## ZrP2O7 (Pnnm)
r²SCAN results
E$_f$: -2.84 eV/atom

## Ag3Mg2TaO6 (C2/m)
r²SCAN results
E$_f$: -2.02 eV/atom

## strontium nickel oxide Sr$_2$NiO$_3$ (Immm)
r2SCAN+U results
E$_f$: -2.40 eV/atom

## RbKZrO3 (C2/m)
r2SCAN+rVV10 results
E$_f$: -2.71 eV/atom

## Ru2VSi (P4/mmm)
r²SCAN results
E$_f$: -0.56 eV/atom

## potassium barium antimonide KBaSb (P6$_3$/mmc)
r2SCAN+rVV10 results
E$_f$: -1.03 eV/atom

## hafnium titanium nickel phosphide HfTiNi$_2$P$_2$ (Pmn2$_1$)
r²SCAN results
E$_f$: -1.11 eV/atom

## β-tin(II) fluoride
r²SCAN results
E$_f$: -2.40 eV/atom
experiment: SnF2 (monoclinic, C2/c): formation enthalpy -649 kJ/mol

## BSe (R3m)
r2SCAN+D4 results
E$_f$: -0.21 eV/atom

## scandium iridium antimonide ScIrSb (Pnma)
r²SCAN results
E$_f$: -0.89 eV/atom

## C15 NaPt$_2$ (Fd$\bar{3}$m)
r²SCAN results
E$_f$: -0.44 eV/atom

## ZrCo2SiC (Cmcm)
r²SCAN results
E$_f$: -0.55 eV/atom

## SrLaGa (Cmcm)
r2SCAN+rVV10 results
E$_f$: -0.41 eV/atom

## NiGa intermetallic (P2$_1$3)
r²SCAN results
E$_f$: -0.40 eV/atom
experiment: NiGa (Pm-3m): formation enthalpy -89.7 kJ/mol (give or take 0.02, by high-temperature direct synthesis calorimetry)

## LiBr·H$_2$O (Cmcm)
r²SCAN results
E$_f$: -1.36 eV/atom
experiment: formation enthalpy -662.4 kJ/mol for LiH2BrO (powder, 298.15 K, National Bureau of Standards evaluation of thermochemical measurements)

## Fe2P-type Mn2P (P-62m)
r²SCAN results
E$_f$: -0.54 eV/atom

## orthorhombic nickel monogermanide
r²SCAN results
E$_f$: -0.26 eV/atom

## MgAl$_2$Se$_2$S$_2$ (R$\bar{3}$m)
r2SCAN+rVV10 results
E$_f$: -1.17 eV/atom

## RbBr$_2$F (P$\bar{6}$m2)
r²SCAN results
E$_f$: -1.44 eV/atom

## polonium(IV) oxide (PoO$_2$) (Fm$\bar{3}$m)
r²SCAN results
E$_f$: -1.02 eV/atom
experiment: formation enthalpy -252 kJ/mol (cubic, 298.15 K)

## ThCoSn intermetallic (P$\bar{6}$2m)
r2SCAN+rVV10 results
E$_f$: -0.46 eV/atom

## La$_2$Ru$_2$Al intermetallic (P4/mbm)
r²SCAN results
E$_f$: -0.30 eV/atom

## UMoO4F4 (No. 150)
r2SCAN+rVV10 results
E$_f$: -2.92 eV/atom

## sodium lithium chloride NaLiCl$_2$ (R$\bar{3}$m)
r²SCAN results
E$_f$: -2.07 eV/atom